Calculated properties

Formula, Space group, experimental value, Method, Result
gallium aluminum oxide GaAlO3, "I4/mcm, tetragonal", "GaAlO3 (alloy, R-3c): band gap = 6.45 eV (film, XPS energy-loss onset)", r2SCAN, calculated electronic band gap 0.98 eV
Ti3Sn3S2O2, "C2, monoclinic", -, PBE, net magnetic moment μ 0.12 μB per atom